Compound	Symmetry	Case	Method	Remark	Result	observed
RhCo2	P-6m2	-2% uniaxial strain along [0001]	DFT-PBE	-	magnetic moment per atom 1.35 μ_B/atom	-
InBNAs	No. 156	in the InBNP lattice	rev-vdW-DF2	-	nearest-neighbor distance averaged over all atoms 2.096 angstrom; mean bond length between the As site and its 3 nearest neighbours 2.020 angstrom	-
In2Ga4P3As3	P3m1	-	PET-OMat-S (machine-learned potential)	-	Voigt–Reuss–Hill shear modulus 33.86 GPa; isotropic Young's modulus in the Voigt–Reuss–Hill (VRH) scheme 85.49 GPa; elastic stiffness coefficient c11 104.6 GPa; elastic stiffness coefficient c12 38.32 GPa; elastic stiffness coefficient c13 30.53 GPa; elastic stiffness coefficient c33 133.0 GPa	-
W4Se7Te	No. 156	-	GLLB-SC	-	calculated minimum vertical band gap 1.445 eV	-
RbLaBi	I4/mmm	-	MACE-MPA-0 (machine-learned potential)	-	min. optical phonon freq. at Γ (imag. as negative) 45.60 cm^-1	-
chalcopyrite copper indium disulfide	No. 122	-	PBE+D3(BJ)	-	atomic volume 21.2 Å3/atom	volume = 21.04 Å³/atom (diffraction)
NbSi5C6	No. 156	-	PET-OMat-S (machine-learned potential)	-	elastic stiffness coefficient c44 11.14 GPa	-
Pd2GeSi	P21/m	-	SevenNet-l3i5 (machine-learned potential)	-	atomic volume 16.0 Å3/atom	-
SnGeGaSb3Te8	Pm	+2.4% uniaxial strain along [010]	PBE+D3(BJ)	-	distance from Sn to its farthest first-shell neighbor 3.056 angstrom; mean strain normal to the load axis -0.866 %	-
B1 lanthanum monophosphide	-	(001)-plane biaxial strain: +3%	PET-OMAD-S (machine-learned potential)	-	strain energy per atom 22.13 meV per atom; half-trace of the in-plane stress tensor (compression negative) 4.219 GPa	-
Co2AuGe2	No. 51	-	DFT-PBE	-	maximum site-projected spin moment 0.090 μ_B	-
KOsCa2O6	No. 225	-	MACE-MPA-0 (machine-learned potential)	without LO-TO splitting	top zone-centre optical mode 841 cm^-1	-
NaLaCo2F8	No. 97	-	DFT-r2SCAN	-	calculated gap between occupied and unoccupied bands at the sampled k-points (may overestimate the band gap, reported as 0 below 0.1 eV) 1.65 eV	-
SbFeNi2O6	No. 146	(0001)-plane biaxial strain: +2%	DFT-PBE	-	strain component in the direction normal to (0001) -2.019 %	-
Sr2HfPbO6	No. 83	-	DFT-PBEsol	-	density 7.760 g/cm3; nearest-neighbor distance averaged over all atoms 2.179 angstrom; unit-cell parameter a 5.774 angstrom; c-axis lattice parameter 4.216 angstrom; mean bond length between the Pb site and its 6 nearest neighbours 2.140 angstrom	-
Co3NiSi4	P21	+1.5% biaxial strain in the (100) plane	GFN1-xTB (tight binding)	-	strain energy per atom 4.026 meV per atom; half-trace of the in-plane stress tensor (compression negative) 3.177 GPa	-